| Crystal | Space group | Theory | Result | observed |
|---|---|---|---|---|
| KNd2NiO5 | Immm | a learned potential | energy of the lowest competing structure found in a search relative to this crystal (both relaxed with a machine-learning potential, not DFT) 4 meV/atom | - |
| cubic Rb2AgFeF6 | Fm-3m | hybrid DFT (HSE06) | magnetization M 0.00 μB/atom | - |
| cubic GeI4 (germanium tetraiodide) | I-43m | r²SCAN+rVV10 | volume per atom 49.3 Å3/atom | GeI4 (Pa-3): volume = 42.02 Å³/atom (diffraction) |
| hexagonal ScReSi | P-62m | DFT (r2SCAN) | B_0 185 GPa | - |
| rhombohedral ordered Ba0.8Ca0.2O | R-3m | hybrid DFT (HSE06) | computed bandgap 3.41 eV | - |
| V3CrSi8 | C222 | DFT (r2SCAN) | largest local moment 0.92 Bohr magnetons; saturation magnetisation μ_0M_s 0.00 T; magnitude of the spin polarisation P at the Fermi energy 0.0 %; energy change from FM to the most stable non-FM ordering -13 meV per magnetic atom | - |
| layered Li2MnO3 | C2/m | DFT (r2SCAN) | B_0 127 GPa | - |
| orthorhombic RbLi2P | Pmmn | LAK | heat of formation -0.64 eV per atom | - |